DFT results

[PET-MAD-S 1.6 (machine-learned potential)] Ge6Si5C (P3m1, #156) (remark: without LO-TO splitting): highest optical phonon frequency at Γ = 652 cm⁻¹
[MACE-MPA-0 (machine-learned potential)] CoNiSn2 (P-3m1, #164): ΔE_f = -0.10 eV/atom
[SevenNet-l3i5 (machine-learned potential)] GeZnSi2O6 (R3) (remark: doubtful: it relaxed to a cell whose proportions differ from the given one's by over 8%): lowest ω_opt(Γ) (< 0 if imaginary) = 130.6 cm⁻¹
[HSE06@PBE] Sr3CaHF7 (Amm2, #38): computed E_g = 6.25 eV
[GGA-PBEsol] HgBe2S2Se (Imm2, #44): D_calc = 5.553 g/cc, mean NN distance = 2.191 Å, lattice parameter along the a axis = 3.623 Å, b = 11.20 Å, cell parameter along the c axis = 5.331 Å, average of the 4 shortest interatomic distances from the Be site = 2.153 Å
[SevenNet-0 (machine-learned potential)] BaSnRu2O6 (Imm2, #44) (remark: without LO-TO splitting): highest optical phonon frequency at Γ = 596 cm⁻¹
[GGA-PBEsol] Sc2SeTe2, sheet: E_vac − E_CBM = 5.05 eV
[SevenNet-l3i5 (machine-learned potential)] Ga2AlN3 (I-4m2): Voigt–Reuss–Hill shear modulus = 96.71 GPa, Hill-averaged Young's modulus = 245.6 GPa, elastic stiffness constant C11 = 340.7 GPa, elastic stiffness constant C12 = 50.05 GPa, elastic stiffness constant C13 = 142.6 GPa, elastic stiffness constant C33 = 245.8 GPa
[PET-MAD-S 1.6 (machine-learned potential)] InGaNAs (P3m1, #156): Voigt–Reuss–Hill shear modulus = 21.44 GPa, Hill-averaged Young's modulus = 58.87 GPa, elastic stiffness constant C11 = 88.42 GPa, elastic stiffness constant C12 = 53.63 GPa, elastic stiffness constant C13 = 73.56 GPa, elastic stiffness constant C33 = 171.4 GPa
[GGA-PBE] MgGeNP (P3m1, #156): ΔE_f = -0.38 eV/atom
[revPBE] CaGaGeH (P3m1), +1% biaxial strain in the (0001) plane: directionally averaged hole effective mass (harmonic mean) = 0.306 m₀
[r2SCAN meta-GGA] Ga6N5As (Cm): mean first-shell distance ⟨R⟩ for the Ga site = 1.992 Å
[optB88-vdW] Zn4P3 (R-3m, #166): DOS within ~0.2 eV of E_F = 0.485 states/eV per atom
[r2SCAN meta-GGA] NbZrSi2O8 (I-4m2, #119): computed E_g = 0.00 eV
[GGA-PBEsol] Os2FeSn (Fm-3m): ΔE_f = 0.40 eV/atom
[r2SCAN meta-GGA] Mg4ScCrO7 (P63/mmc): magnetic moment = 0.23 μ_B/atom
[SevenNet-0 (machine-learned potential)] WHfSi2 (Pmc21, #26): bulk elastic modulus = 190 GPa
[r2SCAN meta-GGA] Ba5V3Mn2O15 (P-3m1, #164): max. atomic spin moment m_s = 3.990 μ_B
[PET-OMAD-S (machine-learned potential)] AlIn2P2As (I-4m2, #119): elastic stiffness constant C44 = 39.92 GPa
[DFT-LDA] La2ScAlO6 (P4/mmm, #123): m_e* = 0.56 m₀
[r2SCAN meta-GGA] CuGaO2 (R3m, #160), under uniaxial strain of +2.25% in the [11-20] direction: computed E_g = 0.00 eV; vs experiment: unstrained CuGaO2 (Pna21): band gap = 1.47 eV (powder, diffuse reflectance absorption edge)
[GGA-PBEsol] Ga2AlBN4 (Pm, #6) (remark: without LO-TO splitting): highest optical phonon frequency at Γ = 896 cm⁻¹
[DFT-LDA] IrMn (P4/mmm, #123): cell volume per atom = 12.3 Å³ per atom; vs experiment: volume = 13.53 Å³/atom (diffraction)
[GGA-PBEsol] Ti5Cr2N7 (C2/m, #12), C2/m-type order, 33% pairs of dissimilar atoms: ΔE_f = -1.56 eV/atom
[GGA-PBEsol] CsInO2 (P63/mmc, #194), under 4 GPa pressure (remark: without LO-TO splitting): highest optical phonon frequency at Γ = 485 cm⁻¹
[GGA-PBE] RbF (F-43m, #216): bulk elastic modulus = 18 GPa; vs experiment: RbF (Fm-3m): bulk modulus = 28 GPa (adiabatic)
[SevenNet-l3i5 (machine-learned potential)] HfV2MoN4 (P2/m, #10): ΔE_f = -0.98 eV/atom
[GGA-PBEsol] PtCuAl2 (P2/m, #10), (001) biaxial strain, ε = +1.5%: DOS within ~0.2 eV of E_F = 0.328 states/eV per atom, average v_F = 7.348 10⁵ m/s, E_strained − E_unstrained = 5.211 meV per atom, mean in-plane stress (negative in compression) = 3.988 GPa
[PET-OMat-S+D3(BJ) (machine-learned potential)] GeSSe (P3m1, #156): cell volume per atom = 21.3 Å³ per atom
[GGA-PBEsol] Ti5Ge3 (P63/mcm, #193), (11-20) biaxial strain, ε = -3%: mean in-plane stress (negative in compression) = -9.255 GPa
[Stillinger-Weber (force field)] CdZn4S5 (I-4m2): cell volume per atom = 20.7 Å³ per atom
[GGA-PBE] InGa7P5As3 (Cm, #8), under uniaxial strain of +2% in the [010] direction: directionally averaged hole effective mass (harmonic mean) = 0.127 m₀, E_strained − E_unstrained = 2.960 meV per atom, tension-positive uniaxial stress = 2.150 GPa